Computed values

We ran rSCAN on a 2D sheet of Ga$_2$SeS (parallel-stacked bilayer, S on top of Se) (remark: doubtful) and found that its ionization potential is 5.9 eV. We ran DFT (PBEsol) on CoNiSi2 (space group Pmm2) and found that its volume is 11 Å³ per atom. When CsKNa$_2$Au$_4$ (space group Pmmm, #47) (superlattice with a 1 + 1 repeat) is calculated with r2SCAN meta-GGA, the density of states within about 0.4 eV of the Fermi level is 0.112 states/eV per atom. We ran DFT (PBE) on BaSrO$_4$ (space group P4/mmm, #123) (superlattice with a 1 + 1 repeat) and found that its hole mass (harmonic mean over directions) is 2.595 m_e. We ran r2SCAN meta-GGA on NaLiBi$_2$Te$_4$ (space group Pmma, #51) (superlattice with a 2 + 2 repeat) (remark: doubtful: differences from other cells or methods may come from unequal k-meshes, smearings or other settings) and found that its formation energy is -0.6 eV per atom. When TaNbN$_2$ (space group Pmm2, #25) (superlattice with a 4 + 4 repeat) is calculated with DFT (PBE), the volume is 11 Å³ per atom. When Nb$_2$TiMoN$_4$ (space group P$\bar{3}$m1, #164) (superlattice with a 1 + 1 repeat) is calculated with DFT (PBEsol), the volume is 10 Å³ per atom. When a 2D sheet of TaSe$_2$ is calculated with MS2, the calculated band gap is 0.0 eV. When a 2D sheet of MoTe$_2$ (180°-twisted bilayer, Te-on-Te stacking) is calculated with DFT (PBEsol), the electron affinity is 3.8 eV. When SnC (space group P6$_3$mc, #186) is calculated with SevenNet-0 (machine-learned potential), the formation energy is 0.7 eV per atom. We ran PBE+D3 on NaAgO (space group P4/mmm, #123) (superlattice with a 2 + 2 repeat) and found that its volume is 15 Å³ per atom. In experiments on NaAgO (I-4m2), the volume is 17.37 Å³/atom (diffraction). When a 2D sheet of CaCl$_2$ (180°-twisted bilayer, Cl-on-Cl stacking) is calculated with r2SCAN+D3(BJ), the electron affinity is 2.3 eV. We ran GW (G0W0@PBE) on diamond cubic Si and found that its calculated band gap is 1.1 eV. As measured, Si (Fd-3m) has a band gap of 1.1 eV (bulk). We ran DFT (PBE) on Al$_2$B$_2$N$_2$AsP (space group P3m1, #156) (superlattice with a 3 + 3 repeat) and found that its hole mass (harmonic mean over directions) is 0.327 m_e. When a sheet of CrPCl (two layers, turned 180°, P over P) is calculated with r2SCAN+rVV10 (remark: doubtful), the electron affinity is 6.6 eV. When alpha-Zr (space group P63/mmc) is calculated with SCAN, the calculated band gap is 0.0 eV. Measurements on it find a band gap of 0 eV (hexagonal, a metal, no gap). When InGa$_3$As$_2$SbP (space group Pm, #6) (superlattice with a 2 + 2 repeat) is calculated with PET-OMAD-S (machine-learned potential), the formation energy is -0.2 eV per atom. When a 2D sheet of BiSbSe$_3$ (parallel-stacked bilayer with Se directly above non-interfacial Se) is calculated with MS2 (remark: doubtful), the ionization potential is 5.5 eV. We ran DFT (PBE) on wurtzite CdS (space group P63mc) and found that its hole mass (harmonic mean over directions) is 0.339 m_e. Experimentally, it has a hole mass of 0.8 m_e (300 K). When WMoS4 (space group P-6m2) is calculated with PET-OMAD-S+D3(BJ) (machine-learned potential), the volume is 16 Å³ per atom. When SiGeO$_4$ (space group P$\bar{4}$2$_1$m, #113) (superlattice with a 2 + 2 repeat) is calculated with rigid-ion Morse (force field), the volume is 9 Å³ per atom. When CoCuAl$_2$ (space group P2$_1$, #4) is calculated with PET-OMat-S (machine-learned potential), the volume is 13 Å³ per atom. When ZrHfTiPdSi$_4$ (space group Pm, #6) (superlattice with a 2 + 2 repeat) is calculated with DFT (PBEsol), the calculated band gap is 0.0 eV. When CrMoN$_2$ (space group P$\bar{3}$m1, #164) is calculated with DFT (PBEsol) (remark: doubtful), the density of states within about 0.4 eV of the Fermi level is 0.679 states/eV per atom.